formula & space group & system & measured & theory & remark & result \\
\hline
ZrCu4Zn & F-43m & - & - & PET-OMat-S (machine-learned potential) & - & incompressibility 126 GPa \\
NbRu2Ti2V2Zr & P-4m2 & - & - & MS-PBEl & - & magnetic moment 0.00 μ_B/atom \\
Hf4TiW & Amm2 & - & - & GGA-PBEsol & - & DOS within ~0.2 eV of E_F 1.287 states/eV per atom \\
potassium tellurate & I4/mmm & on the lattice of Rb2TeO4 & - & GGA-PBEsol & - & m_h* (harmonic average over directions) 2.353 m_0; Hill-averaged shear modulus G_H 28.69 GPa; Hill-averaged Young's modulus 62.13 GPa; second-order elastic constant C11 168.9 GPa; second-order elastic constant C12 9.08 GPa \\
Hg2Pb2SeTe3 & R-3m & - & - & BEEF-vdW & - & DOS within ~0.2 eV of E_F 0.237 states/eV per atom \\
V3Co2Pt & P4/mmm & - & - & RPA@r²SCAN & - & formation energy -0.24 eV/atom \\
Cd2SSe3Zn2 & R3m & - & - & optB88-vdW & - & m_h* (harmonic average over directions) 0.241 m_0 \\
HfLa3N2 & I4/mmm & - & - & HSE & - & calculated bandgap energy 0.00 eV \\
orthorhombic CHN & Imm2 & - & - & r²SCAN+D3(BJ) & doubtful: two programs disagree under rVV10 & mean atomic volume 12.8 Å^3/atom \\
Na2ThP2 & P-3m1 & - & - & MACE-MPA-0 (machine-learned potential) & - & lowest zone-center optical phonon frequency (negative if imaginary) 127.9 cm⁻¹ \\
Ba3Ge2O6Sr & P-3m1 & +1% biaxial strain in the (10-10) plane & - & rev-vdW-DF2 & doubtful & CBM effective mass 0.74 m_0 \\
manganese mononitride & I4/mmm & - & - & PBEsol+DMFT & - & maximum PM-phase persistent d-shell moment 3.309 Bohr magnetons; largest instantaneous d-shell magnetic moment 3.558 Bohr magnetons \\
AlO2 & P-1 & - & - & HSE12s & - & calculated bandgap energy 5.64 eV \\
CaAuIn & Pnma & at 4 GPa & CaAuIn (Pnma) at ambient pressure: volume = 23.72 Å³/atom (diffraction) & PET-OMAD-S (machine-learned potential) & - & mean atomic volume 21.9 Å^3/atom \\
C2Nb3Sn2Ti & P3m1 & - & - & r²SCAN & - & cell length a 3.248 angstrom; unit-cell parameter c 13.73 angstrom; mass density 7.785 g/cc; avg. NN distance r_NN 2.378 angstrom \\
MgSSeZn & Pm & +1.6% biaxial strain in the (001) plane & - & GGA-PBEsol & without LO-TO splitting & top zone-centre optical mode 343 cm⁻¹ \\
Al4AuCo3 & P3m1 & - & - & PBEsol+SOC & - & magnetic moment 0.44 μ_B/atom \\
FeGaHfPd & F-43m & - & - & WC & not the ground state; doubtful: the run may have ended in a false, metastable or unconverged electronic or spin state & DOS within ~0.2 eV of E_F 1.033 states/eV per atom; mean Fermi velocity ⟨v_F⟩ 2.790 10⁵ m/s; spin polarization P close to the Fermi level -11.06 %; maximum local spin moment 1.293 Bohr magnetons \\
Bi2SSb2Te5 & R3m & +1% uniaxial strain along [11-20] & - & HSE06+D3 & - & mean atomic volume 32.0 Å^3/atom \\
Hf2RhNi3Al2 & P3m1 & - & - & MACE-MPA-0 (machine-learned potential) & - & mean atomic volume 15.0 Å^3/atom \\
RhSn5U & P4/mmm & - & - & HSEsol & - & magnetic moment 0.36 μ_B/atom \\
Br2Cl2CuInTl & Cmcm & - & - & PBEsol+DMFT & - & maximum PM-phase persistent d-shell moment 0.001 Bohr magnetons; largest instantaneous d-shell magnetic moment 0.150 Bohr magnetons; mass enhancement m*/m 1.000 \\
Ga5H9 & I4mm & - & - & rev-vdW-DF2 & - & calculated bandgap energy 2.20 eV \\
Ni4ReY & F-43m & - & - & DFT-LDA & - & DOS within ~0.2 eV of E_F 1.474 states/eV per atom; spin polarization P close to the Fermi level 1.97 %; maximum local spin moment 1.005 Bohr magnetons \\
La2Rh3Zn & R-3m & - & - & PET-MAD-S 1.6 (machine-learned potential) & - & mean atomic volume 18.9 Å^3/atom \\
PtRh3V2 & Cmmm & - & - & r²SCAN & - & cell length a 3.826 angstrom; length of lattice vector b 11.53 angstrom; unit-cell parameter c 3.736 angstrom; mass density 12.21 g/cc; avg. NN distance r_NN 2.667 angstrom; smallest first-neighbour distance of platinum 2.674 angstrom \\
C6H9N3S2 & P2_1 & +2.4% biaxial strain in the (001) plane & - & HSE12 & - & CBM effective mass 2.53 m_0 \\
Ag2AuIn4 & C2/m & - & - & PET-OMAD-S (machine-learned potential) & - & formation energy -0.11 eV/atom \\
MgMoN2 & P63/mmc & +1% uniaxial strain along [11-20], other dimensions held & - & TASK & - & m_h* (harmonic average over directions) 0.395 m_0 \\
BaNbO6ScSn & R3m & - & - & SevenNet-0 (machine-learned potential) & - & lowest zone-center optical phonon frequency (negative if imaginary) 38.55 cm⁻¹ \\
Ti7NbS8 & P-6m2 & - & - & PET-MAD-S 1.6 (machine-learned potential) & - & mean atomic volume 15.0 Å^3/atom \\
Si2Sr3Zn4 & C2/m & +0.75% biaxial strain in the (001) plane & - & SevenNet-0 (machine-learned potential) & - & mean atomic volume 25.2 Å^3/atom \\